{"compound": "Rh3NiAl6", "space_group": "#156", "system": "(11-20) surface plane, film 4.1 angstroms in thickness", "method": "PBEsol", "average DOS within approximately ±0.2 eV of the Fermi level [states/eV per atom]": 0.721}
{"compound": "LaIr2Ga2", "space_group": "P4/nmm", "system": "neutral Ir-on-La antisite, 30-atom cell", "method": "PBEsol", "average DOS within approximately ±0.4 eV of the Fermi level [states/eV per atom]": 0.534}
{"compound": "CdZn2SSe2", "space_group": "#119", "system": "(100) surface plane, film 10.0 angstroms in thickness", "method": "HISS", "calculated minimum direct band gap [eV]": 2.897}
{"compound": "FeCo4Ni7", "space_group": "#2", "method": "SevenNet-0 (machine-learned potential)", "bulk elastic modulus [GPa]": 199}
{"compound": "CsPb2F5", "space_group": "I4/mmm", "system": "(100) surface, 11.8 Å film", "method": "LDA", "remark": "doubtful: the cell's symmetry or starting geometry may have kept it from a lower structure", "EA [eV]": 1.80}
{"compound": "Zr5AlSn3", "space_group": "#193", "system": "neutral tin vacancy, pure-element reservoirs, 36-atom supercell", "method": "r2SCAN", "energy of formation [eV]": 4.02}
{"compound": "GeI2", "space_group": "#166", "system": "ultrathin sheet, thickness of 3 layers", "method": "r2SCAN+rVV10", "cleavage energy [J/m^2]": 0.23}
{"compound": "Ge9Si2C", "space_group": "#156", "method": "LDA", "average DOS within approximately ±0.4 eV of the Fermi level [states/eV per atom]": 0.108}
{"compound": "LiCrP2O7", "space_group": "#4", "experiment": "a = 4.787, b = 8.005, c = 6.909 Å (single crystal, 296 K, single-crystal X-ray diffraction, on the paper's own axes)", "method": "r2SCAN", "length of lattice vector a [angstrom]": 4.790, "b lattice parameter [angstrom]": 8.002, "lattice constant c [angstrom]": 6.937}
{"compound": "ordered PdTeSe0.5S0.5", "space_group": "#4", "system": "(100) surface plane, film 6.1 angstroms in thickness", "method": "BEEF-vdW", "EA [eV]": 4.72}
{"compound": "La2Y4Sn3O2", "space_group": "I4/mmm", "method": "MACE-MPA-0 (machine-learned potential)", "lowest optical phonon frequency at Γ (imaginary shown as negative) [cm-1]": 48.85}
{"compound": "ZrMnGe", "system": "(001)-cut slab, film thickness ~14 Å, plane indexed on the ordered lattice, Hf replacing the outermost Zr atoms", "method": "HSEsol", "remark": "doubtful", "work function φ [eV]": 3.50}